| crystal | space group | theory | result | measured |
|---|---|---|---|---|
| Li<sub>2</sub>BeSiS<sub>4</sub> | Pc, monoclinic | r²SCAN+rVV10 with independent particles and HSE06's gap, at long wavelengths | IPA birefringence Δn(0) in the static limit 0.013; independent-particle refractive index in the long-wavelength limit 2.11 | - |
| Ti<sub>9</sub>SnO<sub>20</sub> | C2/m, monoclinic | r²SCAN with independent particles and HSE06's gap, at long wavelengths | IPA birefringence Δn(0) in the static limit 0.189; independent-particle refractive index in the long-wavelength limit 2.37 | - |
| NiAs2O4 | P42/mbc | r²SCAN+U with independent particles and r²SCAN+U's gap, at long wavelengths | IPA birefringence Δn(0) in the static limit 0.094; independent-particle refractive index in the long-wavelength limit 2.08 | - |
| Mg2TeSe | P-4m2 | r²SCAN+rVV10 with independent particles and HSE06's gap, at long wavelengths | IPA birefringence Δn(0) in the static limit 0.015; independent-particle refractive index in the long-wavelength limit 2.19 | - |
| Th<sub>3</sub>N<sub>4</sub> | R-3m, rhombohedral | r²SCAN with independent particles and HSE06's gap, at long wavelengths | IPA birefringence Δn(0) in the static limit 0.085; independent-particle refractive index in the long-wavelength limit 2.72 | - |
| wurtzite-stannite CZGeS | Pmn21, No. 31 | r²SCAN with independent particles and HSE06's gap, at long wavelengths | IPA birefringence Δn(0) in the static limit 0.113; independent-particle refractive index in the long-wavelength limit 2.64 | Cu2ZnGeS4 (I-4): refractive index = 2.65 (at 886 nm, variable-angle spectroscopic ellipsometry) |
| Rb<sub>3</sub>MgH<sub>5</sub> | I4/mcm, tetragonal | r²SCAN with independent particles and HSE06's gap, at long wavelengths | IPA birefringence Δn(0) in the static limit 0.009; independent-particle refractive index in the long-wavelength limit 1.63 | - |
| MgZnTe<sub>2</sub> | P-4m2, tetragonal | r²SCAN+rVV10 with independent particles and HSE06's gap, at long wavelengths | IPA birefringence Δn(0) in the static limit 0.010; independent-particle refractive index in the long-wavelength limit 2.49 | - |
| Ba<sub>2</sub>GeTe<sub>2</sub>Se<sub>2</sub> | P2<sub>1</sub>/m, monoclinic | r²SCAN with independent particles and HSE06's gap, at long wavelengths | IPA birefringence Δn(0) in the static limit 0.182; independent-particle refractive index in the long-wavelength limit 2.55 | - |
| Cu<sub>2</sub>SiTe<sub>3</sub> | Cc, monoclinic | r²SCAN+rVV10 with independent particles and HSE06's gap, at long wavelengths | IPA birefringence Δn(0) in the static limit 0.243; independent-particle refractive index in the long-wavelength limit 3.55 | - |
| Nd<sub>3</sub>NS<sub>3</sub> | Pnma, orthorhombic | r²SCAN with independent particles and HSE06's gap, at long wavelengths | IPA birefringence Δn(0) in the static limit 0.012; independent-particle refractive index in the long-wavelength limit 2.57 | - |
| Sc<sub>7</sub>V<sub>9</sub>O<sub>24</sub> | P1, triclinic | r²SCAN+U with independent particles and r²SCAN+U's gap, at long wavelengths | IPA birefringence Δn(0) in the static limit 0.083; independent-particle refractive index in the long-wavelength limit 2.29 | - |
| Sr<sub>2</sub>ScGaO<sub>5</sub> | Ima2, orthorhombic | an independent-particle absorption spectrum (r²SCAN, shifted to HSE06's gap) | IPA birefringence Δn(0) in the static limit 0.027; variation of the optical absorption onset with polarisation 0.33 eV; independent-particle refractive index in the long-wavelength limit 1.85; high-frequency dielectric constant ε<sub>∞</sub> in the independent-particle approximation 3.43; absorption coefficient at 589 nm 0.00 per μm; birefringence at 589 nm (if below the direct band gap) 0.028 | - |
| Ba<sub>2</sub>Cr<sub>2</sub>Ti<sub>4</sub>O<sub>13</sub> | C2/m, monoclinic | r²SCAN+U with independent particles and r²SCAN+U's gap, at long wavelengths | IPA birefringence Δn(0) in the static limit 0.140; independent-particle refractive index in the long-wavelength limit 2.25 | - |
| MgSb2O6 | P42/mnm | r²SCAN with independent particles and HSE06's gap, at long wavelengths | IPA birefringence Δn(0) in the static limit 0.081; independent-particle refractive index in the long-wavelength limit 1.89 | refractive index = 1.885 (bystromite, at 589 nm) |
| BaAg<sub>2</sub>GeS<sub>4</sub> | I-42m, tetragonal | r²SCAN with independent particles and HSE06's gap, at long wavelengths | IPA birefringence Δn(0) in the static limit 0.167; independent-particle refractive index in the long-wavelength limit 2.39 | - |
| Bi4Ti3O12 | Aea2 | r²SCAN with independent particles and HSE06's gap, at long wavelengths | IPA birefringence Δn(0) in the static limit 0.062; independent-particle refractive index in the long-wavelength limit 2.38 | Bi4Ti3O12 (phase not stated): refractive index = 2.59 (single crystal) |
| Na<sub>5</sub>GdMo<sub>4</sub>O<sub>16</sub> | I4<sub>1</sub>/a, tetragonal | r²SCAN+U with independent particles and r²SCAN+U's gap, at long wavelengths | IPA birefringence Δn(0) in the static limit 0.004; independent-particle refractive index in the long-wavelength limit 1.98 | - |
| Sb<sub>2</sub>SeS<sub>2</sub> | Pnma, orthorhombic | r²SCAN with independent particles and HSE06's gap, at long wavelengths | IPA birefringence Δn(0) in the static limit 2.698; independent-particle refractive index in the long-wavelength limit 4.89 | - |
| Ga<sub>3</sub>AlO<sub>6</sub> | P-1, triclinic | r²SCAN with independent particles and HSE06's gap, at long wavelengths | IPA birefringence Δn(0) in the static limit 0.018; independent-particle refractive index in the long-wavelength limit 1.82 | - |
| Cu<sub>3</sub>Ga<sub>3</sub>SiSe<sub>8</sub> | P-4, tetragonal | an independent-particle absorption spectrum (r²SCAN, shifted to HSE06's gap) | IPA birefringence Δn(0) in the static limit 0.022; variation of the optical absorption onset with polarisation 0.02 eV; independent-particle refractive index in the long-wavelength limit 2.74; high-frequency dielectric constant ε<sub>∞</sub> in the independent-particle approximation 7.48; calculated absorption onset offset E<sub>onset</sub> − E<sub>g</sub> 0.04 eV | - |
| Sr2CuGaO3S | P4/nmm | an independent-particle absorption spectrum (r²SCAN, shifted to HSE06's gap) | IPA birefringence Δn(0) in the static limit 0.000; independent-particle refractive index in the long-wavelength limit 2.16; high-frequency dielectric constant ε<sub>∞</sub> in the independent-particle approximation 4.66; calculated absorption onset offset E<sub>onset</sub> − E<sub>g</sub> 0.16 eV | - |
| Fe7Ti3O15 | Cc | r²SCAN+U with independent particles and r²SCAN+U's gap, at long wavelengths | IPA birefringence Δn(0) in the static limit 0.161; independent-particle refractive index in the long-wavelength limit 2.54 | - |
| BaGa<sub>2</sub>GeSe<sub>6</sub> | P1, triclinic | r²SCAN with independent particles and HSE06's gap, at long wavelengths | IPA birefringence Δn(0) in the static limit 0.078; independent-particle refractive index in the long-wavelength limit 2.53 | - |
| CuHgInTe<sub>3</sub> | Cm, monoclinic | r²SCAN with independent particles and HSE06's gap, at long wavelengths | IPA birefringence Δn(0) in the static limit 0.146; independent-particle refractive index in the long-wavelength limit 3.29 | - |
| Mg<sub>3</sub>Ru<sub>2</sub>O<sub>9</sub> | P-1, triclinic | r²SCAN with independent particles and HSE06's gap, at long wavelengths | IPA birefringence Δn(0) in the static limit 0.403; independent-particle refractive index in the long-wavelength limit 2.52 | - |
| Pb<sub>3</sub>(BO<sub>3</sub>)<sub>2</sub> | P-1, triclinic | r²SCAN with independent particles and HSE06's gap, at long wavelengths | IPA birefringence Δn(0) in the static limit 0.179; independent-particle refractive index in the long-wavelength limit 2.06 | - |
| Ca<sub>2</sub>HgZnS<sub>4</sub> | I-42m, tetragonal | r²SCAN+rVV10 with independent particles and HSE06's gap, at long wavelengths | IPA birefringence Δn(0) in the static limit 0.065; independent-particle refractive index in the long-wavelength limit 2.21 | - |
| 2H-WTe<sub>2</sub> | - | r²SCAN with independent particles and HSE06's gap, at long wavelengths | IPA birefringence Δn(0) in the static limit 0.683; independent-particle refractive index in the long-wavelength limit 3.81 | - |
| Sr<sub>2</sub>YNbO<sub>6</sub> | P2<sub>1</sub>/c, monoclinic | r²SCAN with independent particles and HSE06's gap, at long wavelengths | IPA birefringence Δn(0) in the static limit 0.010; independent-particle refractive index in the long-wavelength limit 2.00 | - |
| Cs<sub>2</sub>KMoBr<sub>6</sub> | Fm-3m, cubic | r²SCAN+U+rVV10 with independent particles and r²SCAN+U+rVV10's gap, at long wavelengths | IPA birefringence Δn(0) in the static limit 0.000; independent-particle refractive index in the long-wavelength limit 1.84 | - |